Computed values

NaLi3Ga4S8 (P-4, tetragonal) / PET-MAD-S 1.6 (machine-learned potential) / bulk elastic modulus: 45 GPa
ZrGa3 (C2/m, monoclinic), H(i)^{0}, Zr-rich limit, 32-atom supercell / SevenNet-0 (machine-learned potential) / defect formation energy: 0.81 eV
GaSb, V(Ga)^{0}, 32 atoms/cell / DFT-PBEsol (remark: doubtful) / M_tot per cell: 0.000 μ_B / largest local spin magnetic moment μ_spin: 0.000 μ_B
Mg3Ru2 (P4132), (001) surface, 6.9 Å film / DFT-PBE (remark: doubtful: it includes the strain energy of another functional's geometry) / specific surface energy: 1.53 J/m²
(100)-oriented CuSn4AuBi4 surface (C2, monoclinic), 6.6 Å thick film / PET-OMAD-S (machine-learned potential) / specific surface energy: 0.43 J/m²
(001)-oriented EuS surface (Fm-3m, cubic), 11.4 Å thick film / DFT-PBE / largest local spin magnetic moment μ_spin: 7.074 μ_B
TiCrN2 (P4/mmm, tetragonal) / optB88-vdW / mean density of states in a window of roughly ±0.4 eV centred on E_F: 0.403 states/eV per atom / spin polarization ratio near the Fermi energy: -2.06 % / largest local spin magnetic moment μ_spin: 2.420 μ_B
perovskite Ti3AlN / DFT-PBE / cell volume per atom: 14.1 Å^3/atom
(010)-oriented Bi3SbSe2Te4 surface (Cm, monoclinic), 8.6 Å thick film / DFT (LDA) / theoretical E_gap: 0.40 eV
(110)-oriented δ′-Ti2N surface, 4.4 Å thick film / DFT-PBE / workfunction: 3.25 eV
In4Se3S (Cm, monoclinic), 2D sheet, 2 ML / MACE-MPA-0+D3(BJ) (machine-learned potential) / energy of cleavage: 0.29 J/m²
PdPt3Ge4 (Pm, monoclinic) / SevenNet-0 (machine-learned potential) / Hill shear modulus: 16.72 GPa / VRH-averaged elastic modulus E: 48.01 GPa / highest Gamma-point phonon wavenumber of the calculated cell: 196.2 cm^-1 / mixing enthalpy with respect to Pnma PtGe and Pnma PdGe: -4.765 meV per atom
Pb3C2Ge (P3m1), (11-20) surface, 5.9 Å film / WC / CBM depth below vacuum: 3.63 eV
InGaSSe (P-6m2, hexagonal) / rVV10 / theoretical widest band gap in the vicinity of the Fermi level: 0.301 eV / theoretical E_gap (HOMO-LUMO): 0.301 eV
BiSbSe2Te (R3m, rhombohedral) / PBE+D3(BJ) / hole effective mass m_h* harmonically averaged over directions: 0.123 m0
B2 RuTi (Pm-3m), (110) surface, 12.9 Å film / DFT-PBEsol / workfunction: 4.52 eV
(100)-oriented SrPdCdGa2 surface (P4/nmm, tetragonal), 8.8 Å thick film / PET-OMat-S (machine-learned potential) / specific surface energy: 0.70 J/m²
WMoSe2Te2 (P3m1, trigonal), Bi(Se) (next to 3 Mo), 1/8 substitution / DFT-PBEsol (remark: doubtful: it includes the strain energy of another functional's geometry) / substitution energy: 2.04 eV
HgSbSeS2, 2D sheet / HSE06@PBE / valence band maximum below the vacuum level: 6.38 eV
WVS2Se2 (P-6m2, hexagonal), Bi(Se), 1/8 substitution / DFT-PBE (remark: doubtful) / M_tot per cell: 1.064 μ_B
(001)-oriented Ir2Al9 surface (P21/c, monoclinic), 4.4 Å thick film / RPBE (remark: doubtful: it includes the strain energy of another functional's geometry) / specific surface energy: 1.49 J/m²
GaScIn2N4 (P1, triclinic) / PET-MAD-S 1.6+D3(BJ) (machine-learned potential) (remark: doubtful: the cell and its end members may not have kept one structure) / mixing enthalpy with respect to Cm GaIn3N4 and Cm GaSc3N4: 47.26 meV per atom
(11-20)-oriented Ag2GaSn surface (P-6m2, hexagonal), 9.7 Å thick film / DFT-PBE / average nearest-neighbour interatomic distance: 2.732 Å / vertical distance between the film's topmost and bottommost nuclei: 9.018 Å / shortest interatomic distance: 2.638 Å
NiAs-type PdSb / DFT-PBEsol / formation enthalpy: -0.46 eV atom⁻¹
2H-WTe2 / HSE06@PBE / theoretical E_gap: 1.16 eV [measured: WTe2 (1T' monolayer, Pmn21): band gap = 0.06 eV (monolayer, film, ARPES)]
MgSnBi2 (R3m) / SevenNet-l3i5 (machine-learned potential) / wavenumber of the lowest-lying optical phonon at the Brillouin zone centre (negative if imaginary): 21.81 cm^-1
Mo3Al3SiGe2 (C2) / DFT-r2SCAN / cell volume per atom: 14.7 Å^3/atom
TiCl4 (P2/c) / optB88-vdW / Hill shear modulus: 9.29 GPa / VRH-averaged elastic modulus E: 23.61 GPa
(001)-oriented B1 ScSb surface, 8.8 Å thick film / PW91 / mean density of states in a window of roughly ±0.2 eV centred on E_F: 0.185 states/eV per atom
Sn6S3SeTe2 (P-1, triclinic), S(i)^{0}, vs. pure elements, 24 atoms/cell / DFT-r2SCAN (remark: doubtful: it includes the strain energy of another functional's geometry) / defect formation energy: 2.28 eV
Zr4Co4BiSb3 (P-43m) / DFT-PBEsol / m_e*: 1.65 m0
(010)-oriented CdV2O6 surface (C2/m, monoclinic), 7.2 Å thick film / DFT-PBEsol / specific surface energy: 0.51 J/m²